r²SCAN predicts that the Gd-Rh-Bi compound GdRhBi in F-43m, no. 216 has an atomic volume of 25 A^3/atom. HSE06+D3 predicts that IrPSe in R3, no. 146 has an atomic volume of 16 A^3/atom. r²SCAN gives La2AsTe in I41/amd, no. 141 an atomic volume of 32 A^3/atom. r²SCAN gives the Li-Mn-Bi compound LiMn6Bi6 in P-62m, no. 189 an atomic volume of 23 A^3/atom. r²SCAN predicts that the hafnium tantalum nitride Hf2Ta2N3 in R-3m, no. 166 (non-spin-polarized) has an atomic volume of 12 A^3/atom. HSE06 gives NaLi3(SO4)2 in P2, no. 3 an atomic volume of 12 A^3/atom. r²SCAN predicts that the lithium calcium arsenide Li4CaAs2 in P63/mmc, no. 194 has an atomic volume of 18 A^3/atom. r²SCAN gives K2Se2S in Cmc21, no. 36 an atomic volume of 30 A^3/atom. In the lab, NiPS (P213) shows a volume of 14.16 Å³/atom (diffraction). r²SCAN gives NiPS in C2/c, no. 15 an atomic volume of 16 A^3/atom. When ZrVF6 (Fm-3m) is measured, the volume is 16.74 Å³/atom (diffraction). r2SCAN+rVV10 gives the zirconium vanadium fluoride ZrVF6 in Fm-3m, no. 225 an atomic volume of 17 A^3/atom. PBE predicts that the cobalt manganese fluoride CoMnF6 in R-3, no. 148 has an atomic volume of 12 A^3/atom. r2SCAN+rVV10 predicts that NdTcB2O8 in P21/c (no spin) has an atomic volume of 14 A^3/atom. As measured, BaGe2 (I41/amd) has a volume of 27.93 Å³/atom (diffraction). r²SCAN predicts that the barium germanide BaGe2 in P42/mmc, no. 131 has an atomic volume of 28 A^3/atom. r²SCAN gives Mg2InO2(BO3) in Cmc21 an atomic volume of 10 A^3/atom. r2SCAN+rVV10 predicts that ZrTiN2Cl2 in P21/m, no. 11 has an atomic volume of 18 A^3/atom. HSEsol predicts that the potassium sodium antimonide KNa2Sb in Fm-3m, no. 225 has an atomic volume of 28 A^3/atom. r2SCAN+rVV10 predicts that the cesium manganese sulfide CsMnS2 in I-42d, no. 122 has an atomic volume of 28 A^3/atom. r²SCAN gives the lithium manganese nitride Li2MnN2 in I41/amd, no. 141 an atomic volume of 8 A^3/atom. r²SCAN predicts that the tantalum rhenium nickel carbide Ta4ReNiC4 in P4/nmm, no. 129 has an atomic volume of 11 A^3/atom. r²SCAN gives the Ti-Mo-Sn compound Ti2MoSn in Fm-3m, no. 225 an atomic volume of 17 A^3/atom. HSEsol predicts that the potassium silver sulfide KAgS in P-6m2, no. 187 has an atomic volume of 24 A^3/atom. r²SCAN predicts that the Gd-Ni-In compound Gd2Ni2In in Cmmm, no. 65 has an atomic volume of 21 A^3/atom. optB86b-vdW predicts that PdSeS in P212121, no. 19 has an atomic volume of 20 A^3/atom. When RbSbS2 (P1) is measured, the volume is 29.52 Å³/atom (diffraction). PBE predicts that RbSbS2 in P-1, no. 2 has an atomic volume of 32 A^3/atom.